{"compound": "HfS3", "space_group": "P21/m", "system": "point defect Zr_Hf, 1 in every 12 substituted", "method": "HSE06+D3(BJ)", "calculated maximum gap around the Fermi energy [eV]": 1.969, "calculated energy gap between occupied and unoccupied states [eV]": 1.969, "experiment": "undoped HfS3 (monoclinic P2_1/m, P21/m): band gap = 2.45 eV (single crystal, UV-VIS absorption)"}
{"compound": "AsSSi", "space_group": "P-1", "system": "ultrathin sheet, 1-layer", "method": "HSE06+BSE", "electron–hole binding energy of the lowest direct excitonic state [eV]": 0.928, "lowest dipole-allowed exciton energy [eV]": 2.191}
{"compound": "Ba2CuGa7", "space_group": "P4mm", "system": "point defect V_Ba⁰ (next to 4 Cu and 12 Ga), 30-atom supercell, elemental reference states", "method": "HSE06 hybrid DFT", "remark": "doubtful: it includes the strain energy of another functional's geometry", "formation energy E_f [eV]": 3.48}
{"compound": "Cu4Ni4Sr3", "space_group": "I-42m", "system": "point defect Y_Sr, 1 in every 9 substituted", "method": "SG4", "remark": "doubtful: it includes the strain energy of another functional's geometry", "substitution energy [eV]": -0.71}
{"compound": "NaS2Sb", "system": "(001) surface slab, ca. 11 Å thick, outermost sodium exchanged for thallium", "method": "GW (G₀W₀@r²SCAN)", "calculated smallest valence-to-conduction band gap at the same k-point [eV]": 1.180}
{"compound": "MnNi4Pt4", "space_group": "I4/mmm", "method": "r²SCAN+rVV10", "net magnetic moment μ [μ_B/atom]": 0.87}
{"compound": "AgGa2La2", "space_group": "P4/mbm", "method": "DFT (PBEsol)", "formation energy per atom [eV atom⁻¹]": -0.48}
{"compound": "wurtzite CdO", "system": "(11-20) surface plane, 5.4-Å-thick slab", "method": "HSEsol", "valence band maximum below the vacuum level [eV]": 6.74}
{"compound": "AuCu4U", "space_group": "F-43m", "system": "point defect Cu_U⁰, 24-atom simulation cell", "method": "DFT-LDA", "remark": "not the ground state", "DOS near E_F (about ±0.4 eV) [states/eV per atom]": 1.254, "near-E_F spin polarization [%]": 52.06, "total spin magnetic moment of the cell [Bohr magnetons]": 4.205, "largest local magnetic moment (spin contribution) [Bohr magnetons]": 1.268}
{"compound": "Al4Ir5Mo", "space_group": "P4/mmm", "system": "(101) surface plane, 11.4-Å-thick slab", "method": "DFT (PBEsol)", "vacuum work function [eV]": 4.13}
{"compound": "NiPt3", "space_group": "R-3m", "system": "(11-20) surface plane, 6.8-Å-thick slab", "method": "DFT (PBEsol)", "remark": "doubtful", "DOS near E_F (about ±0.2 eV) [states/eV per atom]": 1.757}
{"compound": "GaBNP", "space_group": "P3m1", "system": "(11-20) surface, 4.8 Å film", "method": "r2SCAN meta-GGA", "surface energy [J m-2]": 1.20}
{"compound": "Sb4Se3", "space_group": "R-3m", "system": "point defect V_Se⁰ (6-fold site), Sb-rich environment, 28 atoms per supercell", "method": "OFR2", "remark": "doubtful: it includes the strain energy of another functional's geometry", "formation energy E_f [eV]": 1.52}
{"compound": "AgSnY", "system": "(10-10) surface slab, ca. 8 Å thick, outermost silver exchanged for gold", "method": "DFT-LDA", "vacuum work function [eV]": 4.91}
{"compound": "AlFO4Se", "space_group": "P-1", "system": "point defect V_O⁰ (site 1 of 4), 28-atom supercell, elemental reference states", "method": "r2SCAN meta-GGA", "formation energy E_f [eV]": 1.17}
{"compound": "H4I8LaSc3", "space_group": "Imm2", "method": "HSE06+D3", "density ρ [g/cm3]": 5.220, "average nearest-neighbour interatomic distance [Å]": 2.593, "a [Å]": 3.892, "cell parameter along the b axis [Å]": 31.26, "length of lattice vector c [Å]": 6.761, "average distance from La to its 3 nearest neighbors [Å]": 2.375}
{"compound": "Sr4IrO6", "space_group": "R-3c", "system": "Mn substituting for Ir, 1 in 4", "method": "r2SCAN meta-GGA", "total spin magnetic moment of the cell [Bohr magnetons]": 6, "largest local magnetic moment (spin contribution) [Bohr magnetons]": 2.682}
{"compound": "MnCoSi2", "space_group": "C2/m", "method": "HSE06 hybrid DFT", "cell volume per atom [Å³ per atom]": 10.2}
{"compound": "ClH2LiO", "space_group": "Pmma", "system": "point defect P_O, 1 in every 8 substituted", "method": "DD-RSH-CAM", "calculated energy gap between occupied and unoccupied states [eV]": 5.006, "total spin magnetic moment of the cell [Bohr magnetons]": 1, "largest local magnetic moment (spin contribution) [Bohr magnetons]": 0.125}
{"compound": "AlC2Zr3 MAX phase", "system": "point defect Ti_Zr (3-fold site), 1 in every 24 substituted", "method": "r2SCAN meta-GGA", "DOS near E_F (about ±0.4 eV) [states/eV per atom]": 0.270}
{"compound": "Be2MgSe3", "space_group": "Cc", "system": "(010) surface plane, 17.3-Å-thick slab", "method": "HSEsol", "calculated band gap [eV]": 3.50}
{"compound": "Hf2Si3Zr4", "space_group": "Amm2", "method": "DFT (PBEsol)", "cell volume per atom [Å³ per atom]": 19.0}
{"compound": "Mg4NiRh", "space_group": "P4/mmm", "system": "(110) surface plane, 4.4-Å-thick slab", "method": "TM", "vacuum work function [eV]": 3.80}
{"compound": "V4N2PAs", "space_group": "P-6m2", "system": "O substituting for N, 1 in 8", "method": "HSE06 hybrid DFT", "substitution energy [eV]": -0.43}